## orthorhombic lanthanum vanadite
PBEsol+DMFT results
remark: not the ground state
max. long-lived d moment (PM state): 1.901 μB
maximum equal-time d-shell moment: 2.128 μB

## NdO2 (C2/m), (010) surface, 4.0 Å film
DFT (PBEsol) results
electron affinity (EA): 2.89 eV

## MnFe7 (I4/mmm), (100) surface, 3.9 Å film
HISS results
DOS near EF (about ±0.2 eV): 0.165 states/eV per atom
spin polarization P close to the Fermi level: 19.14 %
highest spin magnetic moment among all atomic sites: 4.032 μB

## AuPd2Zn3 (#123), Ag_Pd defect, doped with 25% silver
DFT (PBEsol) results
DOS near EF (about ±0.4 eV): 0.309 states/eV per atom

## B2 CoSc
PET-OMat-S+D3(BJ) (machine-learned potential) results
volume: 14.6 Å3/atom
experiment: volume 15.55 Å³/atom (diffraction)

## (110) CuPd2V surface (#123), film 5.8 angstroms in thickness
hybrid DFT (HSE06) results
remark: doubtful: it includes the strain energy of another functional's geometry
surface energy σ: 1.75 J m⁻²

## N5Ta4V (#187), B_i^{×} defect, 40-atom supercell, referenced to the pure elements
hybrid DFT (HSE06) results
remark: doubtful: it includes the strain energy of another functional's geometry
E_form: 4.34 eV

## AlAs4S16Sc3 (#82)
r²SCAN+D3(BJ)-ATM results
ΔEf: -0.76 eV atom⁻¹

## ordered W0.5Mo0.5Se1.5Te0.5 (#164), I_Te defect, 1 out of 8
r²SCAN+D3(BJ) results
length of lattice vector a: 3.353 angstrom
cell parameter along the c axis: 26.79 angstrom
average distance from the impurity site to the 3 nearest atoms: 2.778 angstrom
relative change in mean atomic volume: 0.270 %

## (001) AgRu5Sc6 surface (#71), film 20.2 angstroms in thickness
vdW-DF2 results
electron work function: 4.32 eV

## Co2AsPS2 (Pm)
DFT (r2SCAN) results
enthalpy of mixing ΔH_mix from the Pmn21 end members CoPS and CoAsS: 10.71 meV atom⁻¹

## Fe6BGe2 (P-62m)
DFT (r2SCAN) results
DOS near EF (about ±0.4 eV): 0.452 states/eV per atom
spin polarization P close to the Fermi level: -62.24 %
highest spin magnetic moment among all atomic sites: 2.550 μB

## N2PbS2 (#19), V_N^{×} defect (1-fold site), calculated in a cell of 40 atoms
DFT (LDA) results
total spin magnetic moment of the cell: 1 μB
highest spin magnetic moment among all atomic sites: 0.408 μB

## MnPd8 (#139)
SevenNet-0 (machine-learned potential) results
remark: without LO-TO splitting
highest optical phonon frequency at Γ: 162 cm⁻¹

## Rh2Si (Pnma), (100) surface, 5.4 Å film
hybrid DFT (HSE06) results
DOS near EF (about ±0.2 eV): 0.335 states/eV per atom

## BiN2STi4 (#187), Ti_Bi^{×} defect, calculated in a cell of 32 atoms
DFT (r2SCAN) results
DOS near EF (about ±0.4 eV): 0.534 states/eV per atom

## Hf2VSnSe8 (P2/m)
r²SCAN+D3(BJ) results
remark: not the ground state
length of lattice vector a: 6.083 angstrom
lattice parameter b: 7.496 angstrom
cell parameter along the c axis: 6.399 angstrom
ρ: 6.593 g/cc
average nearest-neighbor distance: 2.595 angstrom
conventional-cell β: 90.72 °

## AlSiP3 (Pnma)
DFT (r2SCAN) results
calculated Eg^dir: 1.536 eV

## TaO2 (tantalum dioxide) (#88), (110) slab, film 10.2 angstroms in thickness
DFT (PBEsol) results
DOS near EF (about ±0.2 eV): 0.259 states/eV per atom

## (001) YFeO3 orthoferrite surface, film 5.1 angstroms in thickness
PET-OMat-S (machine-learned potential) results
surface energy σ: 1.24 J m⁻²

## MAX-phase chromium aluminum carbide, Re_Al defect, 1 out of 8
PBEsol+DMFT results
max. long-lived d moment (PM state): 0.513 μB
maximum equal-time d-shell moment: 2.004 μB

## Cd3S2SeTe3Zn3 (#6)
DFT (PBEsol) results
harmonic average of the effective mass of holes over crystal directions: 0.179 m_e
enthalpy of mixing ΔH_mix from the Pm end members Cd3Zn3S2Se4 and Cd3Zn3S2Te4: -1.943 meV atom⁻¹

## Al3Ge2Mg3Zn (#189)
DFT (PBEsol) results
volume: 17.9 Å3/atom

## Bi2Cs2O5 (#1), N_O defect (site 5 of 5), doped with 5% nitrogen
hybrid DFT (HSE06) results
remark: doubtful
calculated maximum gap around the Fermi energy: 1.017 eV
calculated electronic gap between occupied and empty levels: 1.017 eV
total spin magnetic moment of the cell: 1 μB

## (101) Ga4ScTi2 surface (#139), film 12.5 angstroms in thickness
BEEF-vdW results
remark: doubtful: it includes the strain energy of another functional's geometry
surface energy σ: 1.41 J m⁻²

## ScFe2Al4 (I4/mmm), Tl substituting for Al, 1 in 16
DFT (r2SCAN) results
length of lattice vector a: 6.501 angstrom
cell parameter along the c axis: 5.038 angstrom
average distance from the impurity site to the 9 nearest atoms: 2.758 angstrom
relative change in mean atomic volume: 2.590 %

## post-perovskite magnesium metagermanate (#63), Ni_Ge defect, 1 out of 6
hybrid DFT (HSE06) results
length of lattice vector a: 2.801 angstrom
lattice parameter b: 9.312 angstrom
cell parameter along the c axis: 6.900 angstrom
average distance from the impurity site to the 6 nearest atoms: 1.873 angstrom
relative change in mean atomic volume: -0.778 %

## Cu3Ga4IrSr2 (#115)
r²SCAN+SOC results
DOS near EF (about ±0.4 eV): 0.467 states/eV per atom

## GeNi3Pd3Si2 (#157), Ga_Si defect, 1 out of 6
MGGAC results
DOS near EF (about ±0.4 eV): 0.299 states/eV per atom

## (0001) Rh3Ru surface (#194), film 6.5 angstroms in thickness
DFT (PBEsol) results
electron work function: 5.35 eV

## TiO2-II (Pbcn), Cu substituting for Ti, 12.5% Cu
DFT (LDA) results
total spin magnetic moment of the cell: 1.014 μB
highest spin magnetic moment among all atomic sites: 0.435 μB

## Ba2IrAgN (P4/mmm), neutral Ir vacancy, 30-atom cell
hybrid DFT (HSE06) results
DOS near EF (about ±0.4 eV): 0.408 states/eV per atom